formula	symmetry	system	method	volume [Å³/atom]	experimental value
δ-Al3Ni2	P-3m1, No. 164	+2% [0001] uniaxial strain	SevenNet-0 (machine-learned potential)	13.9	-
NiCuRu	P3m1	-	PBEsol	11.9	-
ScInN2	P4/mmm, No. 123	pressure: 3 GPa	LDA	11.4	-
antifluorite Na2Se	Fm-3m	+1.5% uniaxial strain along [001]	LDA	24.6	unstrained Na2Se (Fm-3m): volume = 26.31 Å³/atom (diffraction)